According to DFT-PBEsol, CsCl-type YIr has a bulk elastic modulus of 144 GPa.
According to DFT-PBEsol, L10 FePd (P4/mmm) has a bulk elastic modulus of 196 GPa.
According to DFT-PBEsol, Ga4PN3 (P-43m) has a bulk elastic modulus of 147 GPa.
According to MACE-MPA-0 (machine-learned potential), ScGa3O6 (P-3m1) has a bulk elastic modulus of 174 GPa.
According to MACE-MPA-0 (machine-learned potential), InGaAlN3 (P3m1) has a bulk elastic modulus of 156 GPa.
At the optB88-vdW level, ZrSiS (P4/nmm) shows a bulk elastic modulus of 130 GPa. As measured, it has a bulk modulus of 141 GPa (tetragonal PbFCl-type, high-pressure synchrotron XRD).
According to PBE+D3(BJ), TiSnSe4 (P2/m) has a bulk elastic modulus of 38 GPa.
According to MACE-MPA-0 (machine-learned potential), Pt2GeSi (Pmc2_1) has a bulk elastic modulus of 166 GPa.
According to DFT-PBEsol, Ba2ScTaO6 (P4/mmm) has a bulk elastic modulus of 160 GPa.
According to PET-MAD-S 1.6 (machine-learned potential), Cd3BeS3Se (P3m1) has a bulk elastic modulus of 60 GPa.
At the DFT-PBEsol level, AgCrS2 (P-3m1) shows a bulk elastic modulus of 99 GPa.
According to DFT-PBE, B4P2AsSb (R3m) has a bulk elastic modulus of 133 GPa.
At the MACE-MPA-0 (machine-learned potential) level, RuCoMnNi (Pmmm) shows a bulk elastic modulus of 192 GPa.
At the SevenNet-l3i5 (machine-learned potential) level, AgCuAl4 (P4/mmm) shows a bulk elastic modulus of 85 GPa.
At the MACE-MPA-0 (machine-learned potential) level, Ti4Al2CO (P-3m1) shows a bulk elastic modulus of 156 GPa.
At the DFT-PBEsol level, CoAl (Pm-3m) (on the lattice of RuAl) shows a bulk elastic modulus of 92 GPa. Measurements on unstrained CoAl (CsCl type, Pm-3m) find a bulk modulus of 162 GPa.
According to SevenNet-0 (machine-learned potential), HfZrTiN3 (P3m1) has a bulk elastic modulus of 270 GPa.
According to SevenNet-0 (machine-learned potential), SnGeS3Se (Ima2) has a bulk elastic modulus of 34 GPa.
According to PET-OMat-S (machine-learned potential), NbPtNi (Imm2) has a bulk elastic modulus of 216 GPa.
According to DFT-PBE, w-BN has a bulk elastic modulus of 375 GPa. In experiments on BN (P63mc), the bulk modulus is 375 GPa (wurtzite).
According to DFT (LDA), Ge2SSe (R-3m) has a bulk elastic modulus of 73 GPa.
According to DFT-PBE, gamma-TiAl (P4/mmm) has a bulk elastic modulus of 114 GPa. In experiments on TiAl (γ, P4/mmm), the bulk modulus is 111 GPa.
At the DFT (LDA) level, HfPtSi (F-43m) shows a bulk elastic modulus of 183 GPa.
According to PET-OMAD-S (machine-learned potential), Zr3WN4 (P-6m2) has a bulk elastic modulus of 257 GPa.
At the DFT-PBE level, CaPbSn2O6 (P4/mmm) shows a bulk elastic modulus of 147 GPa.
At the DFT-PBEsol level, NaLaSn2O6 (P4/mmm) shows a bulk elastic modulus of 159 GPa.
At the PET-OMat-S (machine-learned potential) level, Cu4InBi (F-43m) shows a bulk elastic modulus of 90 GPa.
According to DFT-r2SCAN, BaCa3 (Fm-3m) has a bulk elastic modulus of 13 GPa.
According to PET-OMat-S (machine-learned potential), Fe2CoPd (P4/mmm) has a bulk elastic modulus of 170 GPa.
At the vdW-DF-cx level, 1T-HfS2 (P-3m1) shows a bulk elastic modulus of 39 GPa. As measured, HfS2 (P-3m1) has a bulk modulus of 31.9 GPa.
According to DFT-PBEsol, Ta2Al3C4 (P6_3/mmc) has a bulk elastic modulus of 225 GPa.
At the DFT (LDA) level, Ti3NiSi8 (Pm-3m) shows a bulk elastic modulus of 112 GPa.